Formula	Symmetry	System	Theory	Computed largest gap near E<sub>F</sub> [eV]	Computed gap between the highest occupied and lowest unoccupied levels [eV]	measured
Lu2O2Se	P63/mmc	neutral Se vacancy, 30-atom cell	PBEsol	0.687	0.332	-
mercury(II) selenide (HgSe)	-	atomically thin sheet	HSE03	1.618	1.618	-
Ga3AlB4N8	Pm	-	rev-vdW-DF2	0.478	0.478	-
Al<sub>4</sub>As<sub>3</sub>Sb	I-42m	-	r²SCAN-L	1.417	1.417	-
chalcopyrite zinc tin diarsenide	I-42d	Ta on the Zn site, 1 in 8	HSE12s	0.280	0.000	undoped ZnSnAs2 (I-42d): band gap 0.7 eV (polycrystal, thermal gap from Arrhenius slope of high-temperature conductivity)
monoclinic lanthanum orthoniobate	-	Se on the O site (site 2 of 2), 1 in 16	HSE06	3.446	3.446	undoped LaNbO4 (monoclinic fergusonite, C2/c): band gap 4.35 eV (powder, UV-vis diffuse reflectance)
AsS<sub>2</sub>	P2<sub>1</sub>	-	HLE17	1.626	1.626	-
In<sub>4</sub>Ga<sub>4</sub>PSb<sub>7</sub>	Pm	-	HSE06	0.369	0.369	-